First-principles data

Sr2PBr (space group No. 141)
functional: PBEsol
elastic Debye temperature: 253.5 K

LiIO3 (space group P63), at 5 GPa
functional: HSE06
calculated smallest direct gap: 4.869 eV

ZnSiO3 (space group No. 161)
functional: mBEEF
calculated band gap: 4.6 eV

Co2Mn3O8 (space group P63mc)
functional: SevenNet-l3i5 (machine-learned potential)
remark: not the ground state
elastic constant C44: 26.83 GPa
highest zone-centre vibration of the computed cell: 627.9 cm⁻¹
Poisson's ratio (Hill average): 0.349
longitudinal speed of sound in a polycrystal: 5.950 km/s
transverse speed of sound in a polycrystal: 2.867 km/s
elastic Debye temperature: 435.7 K

CdSnAsSb (space group No. 24)
functional: r2SCAN
formation energy: -0.1 eV/atom

Fe3Ge (space group Fm-3m)
functional: r2SCAN+SOC
density of states within about 0.2 eV of the Fermi level: 0.814 states/eV per atom
largest spin moment on one atom: 2.661 μB
largest orbital moment on one atom, in size: 0.072 μB
experiment: Fe3Ge (Pm-3m): ordered moment = 2.2 μB (for Fe, magnetization and Mossbauer spectroscopy)

NiRuAl2 (space group No. 119)
functional: rVV10
density of states within about 0.2 eV of the Fermi level: 1.044 states/eV per atom
mean Fermi velocity: 2.210 10⁵ m/s

Sc2As (space group P4/nmm)
functional: r2SCAN
density of states within about 0.2 eV of the Fermi level: 0.743 states/eV per atom

InBiS2 (space group No. 13)
functional: OFR2
volume: 25 Å³/atom

Zn3InAlS6 (space group No. 146)
functional: r2SCAN
formation energy: -1.0 eV/atom

TiIrRhIn (space group No. 119), +1% biaxial strain parallel to (001)
functional: PET-OMAD-S (machine-learned potential)
lowest optical phonon at the zone centre (negative if imaginary): 136.2 cm⁻¹

Al2O3 (space group No. 36), +3% biaxial strain parallel to (001)
functional: r2SCAN
volume: 14 Å³/atom
experiment: unstrained Al2O3 (R-3c): volume = 8.47 Å³/atom (diffraction)

Mg2LaAgF8 (space group No. 139)
functional: HSE06
calculated band gap: 4.9 eV

V5Pt3 (space group No. 115)
functional: PBEsol
lowest optical phonon at the zone centre (negative if imaginary): 84.64 cm⁻¹

Zn2Al (space group Cmmm)
functional: vdW-DF-cx
density of states within about 0.2 eV of the Fermi level: 0.294 states/eV per atom

PdAl2 (space group No. 225), +1.2% biaxial strain parallel to (001)
functional: optPBE-vdW
volume: 18 Å³/atom